Computed values

Calculations on RhSn in C2/m with DFT (r2SCAN) yield a volume per atom of 17 Å3/atom. As measured, RhSn (P213) has a volume of 16.90 Å³/atom (diffraction).

Calculations on PbZrO3 (PZO) in R3c with PET-OMat-S (machine-learned potential) yield a volume per atom of 15 Å3/atom. When PbZrO3 (Pbam) is measured, the volume is 14.27 Å³/atom (100 K, diffraction).

With DFT (r2SCAN), we obtain for Ta4RhAl in I422 a C33 of 288.2 GPa, a C44 of 28.99 GPa, a νH of 0.406, a longitudinal wave velocity of the polycrystalline aggregate of 4.377 km/s, a polycrystalline transverse sound velocity of 1.745 km/s and an elastic-constant Debye temperature TD of 228.9 K.

Calculations on MnFePtNi in P4mm with DFT (PBEsol) (remark: not the ground state) yield a density of states N(E) averaged over approximately EF ± 0.2 eV of 1.262 states/eV per atom, a mean Fermi speed of 2.213 10⁵ m/s, an electron spin polarization in an energy window around EF of -69.76 % and a largest single-site spin moment (m_max) of 3.466 Bohr magnetons.

With PET-OMat-S+D3(BJ) (machine-learned potential), we obtain for B1 rubidium fluoride (+1% [110] uniaxial strain) an energy difference ΔE with respect to the unstrained lattice of 0.202 meV per atom and a uniaxial stress σ (positive in tension) of 0.302 GPa.

Calculations on FeCo4Ni4 in I4/mmm with EAM (force field) yield a bulk modulus B0 of 172 GPa.

Calculations on UZn2P2O10 in C2/m with DFT (PBEsol) yield an E_f of -2.3 eV/atom.

Calculations on HfCr3N2 in P4mm with DFT (r2SCAN) (remark: doubtful) yield a volume per atom of 11 Å3/atom.

With DFT (r2SCAN), we obtain for BaVCoP2 in I-4m2 (at 3 gigapascals) a relative volume variation of -3.436 %.

Calculations on Co4Ni3Ga in I4/mmm ((001) in-plane biaxial strain of +1%, no out-of-plane cell relaxation) with PET-OMat-S (machine-learned potential) yield an energy difference ΔE with respect to the unstrained lattice of 2.709 meV per atom and a mean in-plane stress σ∥ (positive = tensile) of 3.810 GPa.

Calculations on MnAlGe in Pmmn (spins up-up-down-down) with DFT (PBEsol) yield a cell parameter a of 3.894 Å, a b lattice parameter of 3.846 Å, a unit cell dimension c of 5.807 Å, a density of 5.902 g cm⁻³ and an average distance from each atom to its closest neighbor of 2.502 Å. In the lab, MnAlGe (tetragonal, P4/nmm) shows a density of 5.65 g/cm³.

Calculations on Ir7Ge3Si in P-6m2 with MACE-MPA-0 (machine-learned potential) yield a softest optical mode frequency at q = 0 (negative if unstable) of -57.14 cm⁻¹.